First-principles data

Formula	Symmetry	System	Method	Result	lab value
calcium fluoride (CaF2)	Fm-3m, #225	ε_[111] = -1%, uniaxial	HSE	volume per atom 13.6 A^3/atom	unstrained CaF2 (Fm-3m): volume 13.50 Å³/atom (100 K, diffraction)
AlIn5P6	P31m	-	r²SCAN	formation enthalpy -0.43 eV atom⁻¹	-